DFT results

crystal  space group  system  experiment  method  remark  result
La2Rh3Ge  R-3m  -  -  DFT-PBEsol  -  bulk resistivity at room temperature 28.5 micro-ohm cm
GaRhF6  R-3  -  -  PET-MAD-S 1.6+D3(BJ) (machine-learned potential)  -  frequency of the lowest Γ-point optical mode (negative values denote imaginary frequencies) 176.2 cm-1
Ga3Al2As4Sb  Imm2  -  -  SOGGA11  -  E_form -0.31 eV per atom
WMo2Se2Te4  P-6m2  biaxially strained by -4.5% in the (0001) plane  -  r²SCAN+rVV10  -  lattice parameter along the a axis 3.296 angstrom; c-axis lattice parameter 21.95 angstrom; mass density 8.398 g cm⁻³; average nearest-neighbour interatomic distance 2.633 angstrom; shortest bond length from W to its first coordination sphere 2.530 angstrom; distance from W to its farthest first-shell neighbor 2.530 angstrom
calcium metavanadate  C2/m  +1% [001] uniaxial strain, lateral dimensions fixed  -  DFT (r2SCAN)  -  frequency of the lowest Γ-point optical mode (negative values denote imaginary frequencies) 111.9 cm-1; direction-averaged optical dielectric constant 3.726; mean long-wavelength refractive index 1.930
MgGa2SiN4  I-42m  at 3 GPa  -  G0W0+BSE  -  real part of the complex refractive index at 589 nm with excitonic effects 2.249
Hf2TiSiC4  P3m1  -  -  MACE-MPA-0+D3(BJ) (machine-learned potential)  doubtful: it relaxed to a cell whose proportions differ from the given one's by over 8%  E_form -0.12 eV per atom
NaLiSrSiO4  I-4  -3% biaxial strain in the (001) plane  -  hybrid DFT (HSE06)  -  calculated VBM–CBM gap 6.52 eV
VSnS2Se2  P-3m1  -  -  OFR2  doubtful: it includes the strain energy of another functional's geometry  E_form -0.60 eV per atom
9R-barium ruthenate  -  -  volume 13.78 Å³/atom (diffraction)  PET-OMat-S (machine-learned potential)  -  mean atomic volume 14.2 Å³/atom
Sc4HfCd  P4/mmm  -  -  PET-OMat-S (machine-learned potential)  -  polycrystalline shear modulus in the Voigt-Reuss-Hill approximation 23.03 GPa; VRH Young's modulus 61.51 GPa; elastic constant C11 96.40 GPa; elastic constant C12 27.55 GPa; elastic constant C13 60.35 GPa; elastic constant C33 76.72 GPa
Pb2CdSe2Te  P3m1  -  -  GLLB-SC  -  calculated VBM–CBM gap 0.75 eV
ZrCuSn  P-6m2  -  -  hybrid DFT (HSE06)  -  density of states within about 0.4 eV of the Fermi energy 0.312 states/eV per atom; polycrystalline shear modulus in the Voigt-Reuss-Hill approximation 68.39 GPa; VRH Young's modulus 171.4 GPa; elastic constant C11 214.8 GPa; elastic constant C12 81.39 GPa; elastic constant C13 71.52 GPa
Ba2Au  Fm-3m  -  -  r²SCAN+SOC  -  mean atomic volume 41.2 Å³/atom
AgCu5  P4/mmm  -  -  r²SCAN+SOC  -  E_form 0.06 eV per atom
ScIr2AgB2  Cmmm  -  -  DFT (r2SCAN)  -  E_form -0.29 eV per atom
Ga5P2As2Sb  Imm2  using the In5P2As2Sb cell parameters  -  DFT (r2SCAN)  -  average nearest-neighbour interatomic distance 2.585 angstrom; ⟨d⟩ from the Ga site to its 4 NNs 2.650 angstrom
NbCoNiSi2  I-4m2  -  -  r²SCAN+SOC  -  calculated VBM–CBM gap 0.00 eV
AgIrS2  R-3m  -  -  MACE-MPA-0 (machine-learned potential)  -  E_form -0.27 eV per atom
Mo4Ni3  P6/mmm  -  -  SCAN  -  calculated VBM–CBM gap 0.00 eV
Ta2S5  C2/c  -  -  r²SCAN+D3(BJ)-ATM  -  E_form -1.00 eV per atom
TiVN  P4/nmm  -  -  HISS  without LO-TO splitting  highest optical phonon frequency at Γ 646 cm-1
CaFe2S4  I4/m  -  -  SevenNet-l3i5 (machine-learned potential)  -  E_form -0.74 eV per atom
Li2YGaTe4  I-4  -  -  DFT (r2SCAN)  -  E_form -1.01 eV per atom
Mg4SSe3  Pm-3m  [110] axis strained uniaxially by -1.6%  -  DFT (r2SCAN)  doubtful: the k-mesh, or the interpolation on it, may be too coarse  direction-averaged lattice contribution to the thermal conductivity at 300 K 6.872 W/m·K; lattice thermal conductivity (κxx + κyy + κzz)/3 at 300 K with one isotope per element 6.965 W/m·K
Sc3InBN5  Imm2  -  -  TASK  -  directionally averaged hole effective mass (harmonic mean) 0.723 m₀
Ba3Hf2O7  I4/mmm  biaxially strained by +1.5% in the (100) plane  -  GW (G₀W₀@r²SCAN)  -  calculated VBM–CBM gap 5.01 eV
Cd6ZrO8  Fm-3m  -  -  DFT-PBEsol  -  E_form -1.50 eV per atom
Ti2Zr4B3C  C2  -  -  WC  -  density of states within about 0.2 eV of the Fermi energy 0.592 states/eV per atom
InAu2Bi  Pm  at 2 GPa  -  DFT-PBEsol  -  lattice parameter along the a axis 3.962 angstrom; b lattice parameter 4.113 angstrom; c-axis lattice parameter 5.688 angstrom; mass density 13.64 g cm⁻³; average nearest-neighbour interatomic distance 2.840 angstrom; shortest bond length from Au to its first coordination sphere 2.831 angstrom
MgCd3HgSeTe4  Cm  -  -  PET-OMAD-S (machine-learned potential)  -  mean atomic volume 32.9 Å³/atom
2H-tantalum disulfide  -  [1-100] axis strained uniaxially by +1.5%  -  HSE06+D3(BJ)  -  frequency of the lowest Γ-point optical mode (negative values denote imaginary frequencies) 34.34 cm-1